Computed values

formula & symmetry & functional & result & observed \\
\hline
Rb$_2$K$_3$LiO$_2$Te & Pmm2, no. 25 & PBEsol & Debye temperature derived from elastic moduli 182.6 K & - \\
half-Heusler VFeSb & - & PBEsol & lattice parameter a 5.722 angstrom; ρ 8.102 g/cm3; average distance from each atom to its closest neighbor 2.478 angstrom; shortest V–neighbor distance in the first coordination shell 2.478 angstrom; longest V–X distance (X = first-shell neighbor) 2.478 angstrom & a = 5.826 Å (polycrystal, 300 K, powder XRD) \\